Computed values

1. YCu2AlGa (space group I4mm), under an applied pressure of 10 GPa: r2SCAN meta-GGA atomic volume 15.7 Å³ per atom
2. ordered GaSb0.5As0.5 (space group Imm2): r2SCAN meta-GGA atomic volume 27.2 Å³ per atom
3. BiSbO4 (space group Cmmm): DFT (PBEsol) atomic volume 14.3 Å³ per atom [measured: BiSbO4 (C2/c): volume 12.86 Å³/atom (293 K, diffraction)]
4. AgSb2F12 (space group P-1), +1.6% biaxial strain in the (001) plane: r²SCAN+D3(BJ) atomic volume 14.3 Å³ per atom [measured: unstrained AgSb2F12 (P-1): volume 14.65 Å³/atom (diffraction)]
5. W2MoCo3 (space group Pmm2), +1.2% biaxial strain in the (010) plane: HISS atomic volume 12.8 Å³ per atom
6. Li2Al2SeTe3 (space group C2): SevenNet-0 (machine-learned potential) atomic volume 28.9 Å³ per atom
7. FeGa6Ge2 (space group P-62m): MACE-MPA-0 (machine-learned potential) atomic volume 17.1 Å³ per atom
8. MgScAlTe4 (space group I-4): PBE0 atomic volume 34.7 Å³ per atom
9. SrZnS2O8 (space group P-3): MACE-MPA-0 (machine-learned potential) atomic volume 13.2 Å³ per atom
10. ScCoBC (space group Pmm2): r2SCAN meta-GGA atomic volume 11.1 Å³ per atom
11. InAlB2P4 (space group I-42m): MACE-MPA-0 (machine-learned potential) atomic volume 16.8 Å³ per atom
12. SrZrTeO6 (space group P312), under an applied pressure of 6 GPa: MACE-MPA-0 (machine-learned potential) atomic volume 14.5 Å³ per atom
13. YScNb3C4 (space group Cm), (001) in-plane biaxial strain of -2.4%: HSE06 hybrid DFT atomic volume 12.9 Å³ per atom
14. Cs2CuAuCl6 (space group I4/mmm): HSE06 hybrid DFT atomic volume 30.6 Å³ per atom
15. C6Cl8O4 (space group P-1), under an applied pressure of 3 GPa: SevenNet-l3i5+D3(BJ) (machine-learned potential) atomic volume 15.7 Å³ per atom
16. MgCrRh4Ga2 (space group P4/mmm): HSE06 hybrid DFT atomic volume 13.7 Å³ per atom